Computed values

Task: estimate the optPBE-vdW result for Ba3CoO6 (C2/m).
Answer: computed band gap 0.00 eV

Q: What does HSE06 hybrid DFT give for La4Ga2Pb3Ge3 (C2, monoclinic)?
A: The computed band gap is 0.00 eV.

Task: estimate the DFT (PBEsol) result for Au3Cu2 (Immm, orthorhombic).
Answer: computed band gap 0.00 eV

Task: estimate the HSE06 hybrid DFT result for ordered Ba0.5Ca0.5 (P-3m1, trigonal).
Answer: computed band gap 0.00 eV

Task: estimate the HSE06 hybrid DFT result for VMoN2 (Amm2, orthorhombic).
Answer: computed band gap 0.00 eV

Q: What does r2SCAN meta-GGA give for BaPdNiSi (R3m, rhombohedral)?
A: The computed band gap is 0.00 eV.

Task: estimate the r2SCAN+SOC result for Zr2TiNbGe2 (P-4m2, tetragonal).
Answer: computed band gap 0.00 eV

Q: What does r2SCAN meta-GGA give for Mg2SeTe (I-42d)?
A: The computed band gap is 3.01 eV.

Task: estimate the DFT-LDA result for LaNiIn2Si (Imm2, orthorhombic).
Answer: computed band gap 0.00 eV

Task: estimate the HSE06 hybrid DFT result for MoHfTaC3 (Imm2, orthorhombic).
Answer: computed band gap 0.00 eV

Q: What does HSE06+D3(BJ) give for Hf2SnSSe5 (P3m1, trigonal) (uniaxially strained by +0.8% along [11-20])?
A: The computed band gap is 1.01 eV.

Task: estimate the optB86b-vdW result for Zr3TiTa4Si4 (Amm2, orthorhombic).
Answer: computed band gap 0.00 eV

Task: estimate the HSE06 hybrid DFT result for CsCaCO3F (P-6m2, hexagonal).
Answer: computed band gap 6.17 eV

Task: estimate the RS-DDH result for ordered Sr0.5Ca0.5O (P4/nmm, tetragonal) (4/4 superlattice).
Answer: computed band gap 5.69 eV

Task: estimate the HSE06 hybrid DFT result for CdZn3S3Se (R3m, rhombohedral).
Answer: computed band gap 2.40 eV

Task: estimate the HSE06 hybrid DFT result for BaSr2Zn (I4/mmm, tetragonal).
Answer: computed band gap 0.00 eV

Task: estimate the HSE06 hybrid DFT result for NbHfB2 (Amm2, orthorhombic).
Answer: computed band gap 0.00 eV

Q: What does HISS give for ordered In0.75Ga0.25P (R-3m, rhombohedral)?
A: The computed band gap is 0.00 eV.
Experiment gives In0.75Ga0.25P (P63mc) a band gap of 1.6 eV (nanostructure, 10 K, photoluminescence assigned to band-to-band emission).

Task: estimate the TASK result for KRb3Pd2H4 (Amm2, orthorhombic) (under uniaxial strain of -2.4% in the [010] direction, other dimensions fixed).
Answer: computed band gap 2.27 eV

Task: estimate the evGW@r2SCAN result for YHBrI (P63mc).
Answer: computed band gap 5.53 eV

Task: estimate the HSE06 hybrid DFT result for Li5NbO5 (C2/m, monoclinic).
Answer: computed band gap 4.71 eV

Task: estimate the ωB97X result for Mg2Hg4Se5S (Cm, monoclinic) ((100) biaxial strain, ε = +0.75%).
Answer: computed band gap 5.30 eV

Q: What does HSE06 hybrid DFT give for ScVO3 (R3c, rhombohedral)?
A: The computed band gap is 2.25 eV.

Task: estimate the MS1 result for LaHgO6I (P312, trigonal).
Answer: computed band gap 1.97 eV

Task: estimate the HSE06 hybrid DFT result for IrRuCuAl (F-43m, cubic).
Answer: computed band gap 0.00 eV

Task: estimate the MN12-SX result for AgBiOSe (P4/nmm, tetragonal) ((110) biaxial strain, ε = +1.5%).
Answer: computed band gap 1.17 eV
As measured, unstrained AgBiOSe (P4/nmm) has a band gap of 0.95 eV (powder, diffuse reflectance).

Q: What does HSE06 hybrid DFT give for Pb2Cd2S3Se (R-3m)?
A: The computed band gap is 1.23 eV.

Task: estimate the r2SCAN meta-GGA result for NbCuNi6 (Cmmm, orthorhombic) (under 8 GPa).
Answer: computed band gap 0.00 eV

Q: What does HSE06 hybrid DFT give for Cu2Al3 (P-3m1, trigonal) (shear strain of +1.2% between the [11-20] and [0001] directions)?
A: The computed band gap is 0.00 eV.

Q: What does GW (G0W0@HSE06) give for thortveitite-type dicalcium diarsenate?
A: The computed band gap is 7.30 eV.

Task: estimate the HSEsol result for Mg3Ta2NbPt6 (Cmmm).
Answer: computed band gap 0.00 eV

Task: estimate the HSE06 hybrid DFT result for RbTlHgS2 (P2/c, monoclinic).
Answer: computed band gap 2.54 eV